## KNaCs2Se2 (P4mm)
HSE06 hybrid DFT results
energy of formation: -1.0 eV/atom

## Ta2NbVS8 (Pmm2)
TM results
density of states within about 0.4 eV of the Fermi level: 0.515 states/eV per atom
spin polarisation near the Fermi level: -9.35 %
largest spin moment on one atom: 1.156 μB

## VPd2Au (P4/mmm), +0.75% [100] uniaxial strain
DFT-LDA results
density of states within about 0.2 eV of the Fermi level: 0.874 states/eV per atom
mean Fermi velocity: 4.148 10⁵ m/s

## InGaB2N4 (I-42m), biaxially strained by -0.8% in the (110) plane
PET-OMat-S (machine-learned potential) results
volume: 9 Å³/atom

## HfZrPt2Ga4 (Amm2)
HSE06 hybrid DFT results
longitudinal speed of sound in a polycrystal: 4.658 km/s
transverse speed of sound in a polycrystal: 2.472 km/s
elastic Debye temperature: 321.6 K

## AuSn (P2_1/m)
r2SCAN+rVV10 results
density of states within about 0.2 eV of the Fermi level: 0.410 states/eV per atom
mean Fermi velocity: 10.36 10⁵ m/s

## GaBrI2 (C2/m), at p = 3 GPa
HSE06+D3 results
lattice constant a: 12.61 Å
lattice constant b: 7.023 Å
lattice constant c: 7.694 Å
density: 4.951 g/cm³
mean distance to the nearest neighbour: 2.455 Å
shortest distance from I to its first shell of neighbours: 2.450 Å

## Mg4Rh3Ni (R-3m)
r2SCAN meta-GGA results
lattice constant a: 4.343 Å
lattice constant c: 21.28 Å
density: 6.660 g/cm³
mean distance to the nearest neighbour: 2.637 Å

## HfAl5 (Cmmm)
GGA-PBEsol results
lowest optical phonon at the zone centre (negative if imaginary): 148.4 cm⁻¹

## Li2LaBiTe4 (P2/m), in the unit cell of Li2YBiTe4
r2SCAN meta-GGA results
static permittivity: 55

## SrTiPt2Ga (I-4m2)
DFT-LDA results
volume: 19 Å³/atom

## GaAl3P3As (Pm)
PET-OMAD-S (machine-learned potential) results
elastic Debye temperature: 432.2 K

## ScAgGa (P-6m2)
DFT-LDA results
bulk modulus: 106 GPa

## AgBSe2 (C2/c)
RPA@r2SCAN results
energy of formation: -0.1 eV/atom

## In2Se (P-3m1)
WC results
density of states within about 0.2 eV of the Fermi level: 0.304 states/eV per atom
mean Fermi velocity: 7.968 10⁵ m/s

## SnGe2STe2 (P3m1)
r2SCAN-L results
hole mass (harmonic mean over directions): 0.351 m_e

## GaAlO3 (R32)
PET-OMAD-S (machine-learned potential) results
volume: 9 Å³/atom

## Zr2MoRh (Fm-3m)
PET-OMAD-S (machine-learned potential) results
lowest optical phonon at the zone centre (negative if imaginary): 165.9 cm⁻¹

## CuIn3N2S2 (P-4m2)
HSE12s results
lowest optical phonon at the zone centre (negative if imaginary): 61.33 cm⁻¹

## Sr3ZnO4 (Cmmm)
MACE-MPA-0 (machine-learned potential) results
energy of formation: -2.4 eV/atom

## Pb4Se2STe (Cmmm)
HSE06 hybrid DFT results
remark: doubtful: the cell and its end members may not have kept one structure
energy of mixing from Pb4Se3Te and Pb4S3Te in the Cmmm structure: -7.528 meV/atom

## Ba2NiSi3 (Pmm2)
SevenNet-l3i5 (machine-learned potential) results
energy of formation: -0.4 eV/atom

## paramontroseite VO2 (Pnma)
MACE-MPA-0 (machine-learned potential) results
remark: doubtful: it relaxed to a cell whose proportions differ from the given one's by over 8%
volume: 11 Å³/atom
measured: volume = 11.21 Å³/atom (diffraction)

## Pb2Sn2Se2TeS (Cm), +1.6% uniaxial deformation along [010], cell otherwise fixed
HSE06 hybrid DFT results
remark: without LO-TO splitting
top optical phonon: 178 cm-1